DFT results

Q: What does DFT (r2SCAN) give for orthorhombic Y-Mg-Al compound Y6Mg5Al (Cmmm)?
A: The volume is 27 Å³ per atom.

Task: estimate the DFT (r2SCAN) result for monoclinic Ni-Pd-Au compound Ni2Pd5Au5 (C2/m).
Answer: volume 15 Å³ per atom

Task: estimate the r2SCAN+rVV10 result for triclinic C18H14CuN8 (P-1).
Answer: volume 11 Å³ per atom
As measured, C18H14CuN8 (P-1) has a volume of 11.55 Å³/atom (293 K, diffraction).

Task: estimate the r2SCAN+U result for rhombohedral bismuth iron scandium oxide BiFe2ScO6 (R3).
Answer: volume 12 Å³ per atom